Calculated properties

AsSb3Se3Te3 (space group Cm) by PBE+D3(BJ) => V/N 28.4 Å³/atom
Hf3Te4 (space group R-3m, no. 166), (0001)-plane biaxial strain: +1.5%, cell clamped out of plane by rev-vdW-DF2 => electronic density of states near the Fermi level (within about 0.2 eV) 0.772 states/eV per atom
NaMnZrO4 (space group Imma, no. 74) by r2SCAN meta-GGA => net magnetization 0.00 μB per atom
layered hexagonal scandium nitride by DFT (PBEsol) => GH 70.95 GPa, Hill-averaged Young's modulus 187.0 GPa, polycrystalline Poisson's ratio ν (Hill average) 0.318
CuSn4 (space group I4/mmm, no. 139) by PET-OMat-S (machine-learned potential) => C11 75.31 GPa, C12 26.33 GPa, C13 36.83 GPa, C33 50.93 GPa, C44 -16.48 GPa
ordered ZnS0.5Se0.25Te0.25 (space group P3m1, no. 156), uniaxially strained by +1.5% along [0001] by PBE+D3(BJ) => calculated smallest valence-to-conduction band gap at the same k-point 0.327 eV
Rb2TeO3 (rubidium tellurite) (space group C2/m, no. 12), (010)-plane biaxial strain: +2%, cell clamped out of plane by HSE06@PBE => calculated smallest valence-to-conduction band gap at the same k-point 4.999 eV
hexagonal CsMgCl3 (space group P63/mmc), +1% biaxial strain in the (0001) plane, other dimensions held by DFT (PBE) (remark: without LO-TO splitting) => top zone-centre optical mode 360 1/cm
NaBiO2 (space group P2_1/m, no. 11) by DFT (PBE) (remark: doubtful) => V/N 19.2 Å³/atom; vs measured: NaBiO2 (C2/c): volume = 15.60 Å³/atom (diffraction)
WVS2Se2 (space group P-6m2) by r2SCAN+rVV10 (remark: doubtful: it includes the strain energy of another functional's geometry) => formation energy -0.84 eV/atom
YAl3N4 (space group Pm-3m, no. 221), at the lattice parameters of ScAl3N4 by r2SCAN meta-GGA => mean nearest-neighbour (NN) spacing 2.094 Å, average Y-site bond length (6 nearest neighbors) 2.094 Å
NaCl-type indium monoselenide by DFT (PBEsol) => formation energy -0.44 eV/atom; vs measured: InSe (phase not stated): formation enthalpy = -28 kcal/mol (298 K)